Simulation summary

According to HSE, cubic Rh<sub>2</sub>Mg [Fd-3m, cubic] has a Poisson's ratio (Hill average) of 0.318. According to GGA-PBEsol, an aluminum atom occupying a zinc lattice site (AlZn) (site 2 of 2) in tetragonal Zn<sub>4</sub>Rh<sub>5</sub>Mg [P4/mmm, tetragonal] (1 of 16 replaced) (remark: doubtful: the average over energy may be far from the value at the Fermi level itself, and can even change the other way) has a density of states within about 0.4 eV of the Fermi level of 0.798 states/eV per atom. According to optB88-vdW, a tellurium atom occupying a phosphorus lattice site (TeP) in orthorhombic CuPS [Pnma, orthorhombic] (1 of 8 replaced) has a density of states within about 0.4 eV of the Fermi level of 0.157 states/eV per atom. According to PET-OMat-S (machine-learned potential), hexagonal ZnNi<sub>3</sub>Sc<sub>2</sub> [P6<sub>3</sub>/mmc, hexagonal] has a volume of 14.4 Å³/atom. At the HSE level, a tetragonal RuCoYGe<sub>2</sub>(100) slab [I-4m2, tetragonal] (slab thickness = 8.1 Å) shows a calculated band gap of 0.00 eV. According to HSE, a bismuth atom occupying an antimony lattice site (BiSb) in trigonal Pd<sub>6</sub>SiSb<sub>2</sub> [P31m, trigonal] (1 of 12 replaced) has a density of states within about 0.4 eV of the Fermi level of 0.261 states/eV per atom. At the r²SCAN level, tetragonal YSi<sub>2</sub>TaO<sub>8</sub> [I-4m2, tetragonal] shows a hole mass (harmonic mean over directions) of 2.464 m_e. At the GGA-PBEsol level, Cu3AuInSb [R3m] shows a calculated band gap of 0.00 eV. At the v2-sregTM level, a neutral Y vacancy in YScN2 [R-3m] (28-atom cell) (remark: doubtful: the moment doesn't fit the electron count, so bands are partly filled on this k-mesh) shows a net spin moment of the cell of 1.797 μB and a largest spin moment on one atom of 0.185 μB. At the optB86b-vdW level, tetragonal Ru<sub>2</sub>MnMo<sub>2</sub>Ta [I4/mmm, tetragonal] (remark: doubtful: it includes the strain energy of another functional's geometry) shows a formation energy of 0.02 eV/atom. According to r²SCAN, a niobium atom occupying a silicon lattice site (NbSi) (6-fold site) in spinel Si<sub>3</sub>N<sub>4</sub> (4.17% Nb doping) has a net spin moment of the cell of 1 μB and a largest spin moment on one atom of 0.522 μB. At the GGA-PBEsol level, Ir substituting for Rh (4-fold site) in MnRh5Se8 [I-4m2] (1 in 10) shows a lattice constant a of 7.216 Å, a lattice constant c of 10.31 Å, a mean distance from the doped site to its 4 nearest neighbours of 2.375 Å and a change in volume per atom of -0.001 %. At the GGA-PBEsol level, Li4Bi4Se3S [Cm] shows a formation energy of -0.65 eV/atom. At the MS-PBEl level, B2 TbMg shows a net magnetic moment of 3.22 μB/atom. According to r²SCAN, the (10-10) surface of Cd2HgO3 [R-3m] (3.9 Å film) has a density of states within about 0.2 eV of the Fermi level of 0.333 states/eV per atom. At the GGA-PBEsol level, CdSe [C2] shows a volume of 25.0 Å³/atom. In experiments on CdSe (P63mc), the volume is 28.05 Å³/atom (diffraction). At the r2SCAN+D3(BJ) level, a monoclinic V<sub>2</sub>Mg<sub>2</sub>O<sub>7</sub>(110) slab [C2/m, monoclinic] (slab thickness = 5.0 Å) shows an ionization energy of 7.86 eV. According to r²SCAN, a molybdenum atom occupying a vanadium lattice site (Mo<sub>V</sub>) in cubic AlVNb<sub>6</sub> [Pm-3, cubic] (1 of 4 replaced) has a lattice constant a of 5.175 Å, a mean distance from the doped site to its 12 nearest neighbours of 2.897 Å and a change in volume per atom of 0.339 %. According to r²SCAN, a neutral selenium vacancy (VSe) (next to 1 Cd, 1 Hg and 2 Pb) in triclinic Hg<sub>2</sub>Cd<sub>2</sub>PbSe<sub>5</sub> [P1, triclinic] (30 atoms per supercell, pure elements as reference) (remark: doubtful: it includes the strain energy of another functional's geometry) has a formation energy of 0.88 eV. According to r²SCAN, a neutral cadmium vacancy (VCd) (site 2 of 2) in monoclinic Zn<sub>2</sub>HgCd<sub>2</sub>Te<sub>5</sub> [Cm, monoclinic] (calculated in a cell of 30 atoms) has a mean outward shift of the defect site's first shell of neighbours of -0.276 Å and a largest shift of a host atom of 0.290 Å. According to r²SCAN, a neutral Ga vacancy (6-fold site) in Ni6ZnGa8 [R-3] (30-atom cell) has a density of states within about 0.4 eV of the Fermi level of 0.402 states/eV per atom. According to HSE, a neutral oxygen vacancy (VO) (site 3 of 4) in orthorhombic GaSc<sub>3</sub>O<sub>6</sub> [Cmc2<sub>1</sub>, orthorhombic] (calculated in a cell of 40 atoms) has a calculated widest gap near the Fermi level of 3.595 eV and a calculated gap between filled and empty levels of 1.873 eV. According to GAM, a zinc atom occupying an aluminum lattice site (ZnAl) (next to 4 Al, 2 Nb and 6 Ti) in orthorhombic Al<sub>3</sub>NbTi<sub>2</sub> [Cmmm, orthorhombic] (1 of 18 replaced) has a density of states within about 0.4 eV of the Fermi level of 0.724 states/eV per atom. At the GGA-PBEsol level, a bismuth atom occupying a zinc lattice site (BiZn) in orthorhombic ZnSiN<sub>2</sub> (1 of 8 replaced) shows a net spin moment of the cell of 1 μB and a largest spin moment on one atom of 0.146 μB.